Q: What does LDA give for a 2D slab of B$_{2}$CTe (bilayer, parallel stacking, B over B) (remark: doubtful)?
A: The work function is 3.2 eV.

Task: estimate the rev-vdW-DF2 result for monoclinic ordered GeS0.25Se0.25Te0.5 in Pm, #6.
Answer: mean distance from Ge to its 3 nearest neighbours 2.666 Å

Q: What does HSE give for Si$_{2}$TeS$_{3}$ in C2?
A: The computed band gap is 2.9 eV.

Task: estimate the SevenNet-l3i5 (machine-learned potential) result for cubic LaAlO3 in Pm-3m.
Answer: volume 11 Å³/atom
When it is measured, the volume is 11.11 Å³/atom (diffraction).